Computed values

When Sc6Hf2WC8 in No. 162 is calculated with DFT (r2SCAN), the volume is 13.1 Å³/atom.

We ran DFT (r2SCAN) on Co2NbAl in No. 123 and found that its volume is 13.2 Å³/atom.

When B2 HfRu is calculated with DFT (r2SCAN), the volume is 16.9 Å³/atom. As measured, it has a volume of 16.77 Å³/atom (diffraction).

We ran DFT-LDA on Y5Si4 in No. 62 and found that its volume is 22.0 Å³/atom.